First-principles data

r²SCAN+U gives Ca3Mn2O8 (R-3m, #166) a V/N of 12.4 Å³/atom.

r²SCAN+rVV10 gives FrPt2S3 (R-3m, #166) a V/N of 25.9 Å³/atom.

r²SCAN gives ZnV2O6 (zinc metavanadate) (Amm2, #38) a V/N of 14.8 Å³/atom. When ZnV2O6 (C2) is measured, the volume is 11.07 Å³/atom (diffraction).

r²SCAN+rVV10 predicts that La3SnTe2 (Immm, #71) has a V/N of 34.5 Å³/atom.

r²SCAN gives MgAu5Zn (P4/mmm, #123) a V/N of 17.8 Å³/atom.

r²SCAN+rVV10 gives Ba2YScTe5 (Cmc21) a V/N of 35.6 Å³/atom.

r²SCAN+U+rVV10 predicts that TlCdFe2Br8 (P1, #1) has a V/N of 32.0 Å³/atom.

r²SCAN gives InNb4S8 (F-43m, #216) a V/N of 20.3 Å³/atom.

r²SCAN predicts that Ca2PtGe (Amm2) has a V/N of 24.9 Å³/atom.

r²SCAN predicts that Zr2BiP (R3m, #160) has a V/N of 22.0 Å³/atom.

r²SCAN gives La3YMg4 (P4/mmm, #123) a V/N of 30.5 Å³/atom.

r²SCAN gives Rb3U2NpO9 (P-3m1) a V/N of 16.2 Å³/atom.